Formula; Space group; System; Theory; Remark; Result; experiment
Zn2B2SiO7; P-421m; -; SevenNet-0 (machine-learned potential); without LO-TO splitting; highest optical phonon frequency at Γ 1124 cm^-1; -
CdZr2Mo; P4/mmm; -; r2SCAN; -; "volumetric mass density 7.978 g/cm³; ⟨d_NN⟩ 2.928 Å; unit-cell parameter a 3.438 Å; mean bond length between the Cd site and its 14 nearest neighbours 3.241 Å"; -
HfTiMoPd; P4mm; (001) plane strained biaxially by +2.4%; PBEsol; -; "electronic DOS in a window of about ±0.2 eV centered on the Fermi energy 0.694 states/eV per atom; average v_F 3.653 10⁵ m/s; strain energy per atom 17.13 meV/atom; average in-plane normal stress (+ tensile, − compressive) 7.043 GPa"; -
Zn4P6N12S; I-43m; -1.5% [111] uniaxial strain; PET-OMAD-S+D3(BJ) (machine-learned potential); -; "strain energy per atom 1.986 meV/atom; uniaxial normal stress (compression negative) -3.556 GPa"; -
Ti2Te3; R-3; -; AM05; -; electronic DOS in a window of about ±0.2 eV centered on the Fermi energy 0.689 states/eV per atom; -
YPd2Al; P63/mmc; -; vdW-DF2; -; electronic DOS in a window of about ±0.2 eV centered on the Fermi energy 0.545 states/eV per atom; -
Zr2Si; I4/mcm; uniaxial [001] strain of +1.5%, laterally clamped; HSE06; -; calculated bandgap energy 0.00 eV; unstrained Zr2Si (tetragonal, I4/mcm): band gap = 0 eV (metallic, no gap)
Mn3AsCl2Br; Pm; (010) plane strained biaxially by -1.5%; PBEsol; -; longest center-to-vertex distance in the As coordination polyhedron 2.464 Å; -
TiCo3CuAl; Amm2; -; PBEsol; -; formation energy from the elements -0.21 eV/atom; -
Nb3Se; Pm-3n; -; HSE06; -; calculated bandgap energy 0.00 eV; -
Cs2CdTiO4; I-4; -; LDA; -; average volume per atom 19.0 Å³ per atom; -
Li2Ti3TaO8; P4332; -; PET-OMat-S (machine-learned potential); without LO-TO splitting; highest optical phonon frequency at Γ 601 cm^-1; -
Pd2In3; P63/mmc; -; PBEsol; doubtful; electronic DOS in a window of about ±0.2 eV centered on the Fermi energy 0.478 states/eV per atom; -
Sr2Pt4AgSb3; P-4m2; -4.5% [001] uniaxial strain; PET-MAD-S 1.6 (machine-learned potential); -; "strain energy per atom 7.568 meV/atom; uniaxial normal stress (compression negative) -2.285 GPa"; -
Mg2Ta2Sc; I4/mmm; -; PBEsol; -; average volume per atom 19.6 Å³ per atom; -
CoPt; P-3m1; -; r2SCAN; -; "volumetric mass density 15.69 g/cm³; ⟨d_NN⟩ 2.527 Å; unit-cell parameter a 2.683 Å; lattice constant c 8.626 Å; mean bond length between the Pt site and its 12 nearest neighbours 2.737 Å"; CoPt (P4/mmm): density = 15.7 g/cm³ (permanent-magnet alloy, 76.7 wt% Pt)
TiTaCo5Pt; Pmm2; -; EAM (force field); -; "isotropic shear modulus μ (Hill approximation) 65.84 GPa; Hill-averaged Young's modulus 177.6 GPa; ν (Hill average) 0.349; longitudinal wave speed c_L in a polycrystal 4.961 km s⁻¹; transverse sound velocity v_t of the polycrystalline aggregate 2.390 km s⁻¹; θ_D^el 340.7 K"; -
Hf2ZrSnS8; P1; P1 configuration; r2SCAN+D3(BJ); -; "volumetric mass density 5.033 g/cm³; ⟨d_NN⟩ 2.534 Å; unit-cell parameter a 6.954 Å; cell length b 7.279 Å; lattice constant c 11.29 Å"; -
TaMoW2; Fm-3m; -; RPA@r2SCAN; -; formation energy from the elements -0.08 eV/atom; -
V2CS; P63/mmc; -; PBEsol; -; lowest q = 0 optical phonon frequency ν_opt (minus sign if imaginary) 126.2 cm^-1; -
Co3Ni; P-6m2; -; WC; -; m_L (most magnetic element) 0.082 μB; -
BaCu3O4; Cmmm; -0.75% [100] uniaxial strain; r2SCAN; -; unit-cell parameter a 5.476 Å; BaCu3O4 (Cmmm): a = 5.5, b = 10.98 Å (X-ray diffraction, on the paper's own axes)
BaSr2Ti3O9; P-3m1; (0001) plane strained biaxially by +2.4%; r2SCAN; -; "m_h* (harmonic average over directions) 1.253 m_0; strain energy per atom 15.94 meV/atom; average in-plane normal stress (+ tensile, − compressive) 8.736 GPa"; -
Cs2MnF6; P-3m1; +1% biaxial strain in the (0001) plane; vdW-DF-cx; -; largest on-site spin moment 2.620 μB; -
MgAg2ZrSe4; I-4; (001) plane strained biaxially by +2.4%; HSE06; -; calculated bandgap energy 2.53 eV; -
ZnSb2O6; C2/m; under 5 GPa pressure; HSE06; doubtful; m_h* (harmonic average over directions) 1.390 m_0; -
YNi2Ga; P63/mmc; -; PBEsol; -; electronic DOS in a window of about ±0.2 eV centered on the Fermi energy 0.562 states/eV per atom; -
Zr2Pt2GaBi; I-42d; (110) plane strained biaxially by +1%; r2SCAN; -; average volume per atom 21.6 Å³ per atom; -
HfZr4MoSi4; P4/m; -; LDA; doubtful: it includes the strain energy of another functional's geometry; formation energy from the elements -0.90 eV/atom; -
Ti4FeAl2O; P-3m1; -; SevenNet-l3i5 (machine-learned potential); -; average volume per atom 14.7 Å³ per atom; -
UCu2As2; P-3m1; -; PBEsol; -; "unit-cell parameter a 4.002 Å; lattice constant c 6.471 Å; volumetric mass density 9.530 g/cm³; ⟨d_NN⟩ 2.496 Å"; -
Sr3IrO6; Fm-3m; -; r2SCAN-L; -; largest on-site spin moment 1.542 μB; -